With TPSS, we obtain for TiAs (P6̄m2, hexagonal) ((0001) biaxial strain, ε = -3%) a net magnetization of 0.4 μB per atom.
With r2SCAN, we obtain for Sn₂Cd₃SSe₄ (Imm2, orthorhombic) (remark: without LO-TO splitting) a maximum zone-center phonon frequency (no LO-TO splitting) of 293 cm^-1.
With mBEEF, we obtain for MoSi2-type Au₂Al (I4/mmm, tetragonal) ((110) biaxial strain, ε = +3%) (remark: doubtful) a strain energy per atom of 15.12 meV/atom.
With r2SCAN, we obtain for In3Ga3Al2N8 (R3m) (remark: without LO-TO splitting) a maximum zone-center phonon frequency (no LO-TO splitting) of 821 cm^-1.
Calculations on Ag₂ZnTiS₄ (I4̄, tetragonal) with ωB97X yield a calculated E_gap of 6.8 eV.
Calculations on Au5Sn (R32) with vdW-DF-cx yield a softest optical mode frequency at q = 0 (negative if unstable) of 53.66 cm^-1.
With r²SCAN+rVV10, we obtain for BiSbSTe₂ (C2/m, monoclinic) an enthalpy of formation of -0.2 eV atom⁻¹.
Calculations on CdGa2GeAs4 (I-42m) with PBEsol (remark: without LO-TO splitting) yield a maximum zone-center phonon frequency (no LO-TO splitting) of 265 cm^-1.
Calculations on GeSi₈C (R3m, rhombohedral) with MACE-MPA-0 (machine-learned potential) yield an average volume per atom of 19 Å^3/atom.
Calculations on RbKNaP (P6₃mc, hexagonal) with HSE06 yield an enthalpy of formation of -0.3 eV atom⁻¹.
Calculations on Zr₂AgAl (P4/mmm, tetragonal) with HSE06 (remark: without LO-TO splitting) yield a maximum zone-center phonon frequency (no LO-TO splitting) of 299 cm^-1.
Calculations on ZrW2O8 (P-3m1) with PET-OMat-S+D3(BJ) (machine-learned potential) yield an average volume per atom of 17 Å^3/atom. When ZrW2O8 (P213) is measured, the volume is 17.44 Å³/atom (diffraction).
With PBEsol, we obtain for Mo4CuPt3 (Amm2) (remark: without LO-TO splitting) a maximum zone-center phonon frequency (no LO-TO splitting) of 256 cm^-1.
With PBEsol, we obtain for AgAl₃As₂Te₂ (P4̄m2, tetragonal) ((100) biaxial strain, ε = -1.6%) an average volume per atom of 26 Å^3/atom.
Calculations on TiNbGaC (P-3m1) with PET-OMat-S (machine-learned potential) yield a GH of 100.6 GPa, a VRH Young's modulus of 248.0 GPa, a single-crystal elastic constant C11 of 283.5 GPa, a single-crystal elastic constant C12 of 84.40 GPa, a single-crystal elastic constant C13 of 98.53 GPa and a single-crystal elastic constant C33 of 262.8 GPa.
With r2SCAN, we obtain for Hg5SeTe4 (R3m) (remark: without LO-TO splitting) a maximum zone-center phonon frequency (no LO-TO splitting) of 158 cm^-1.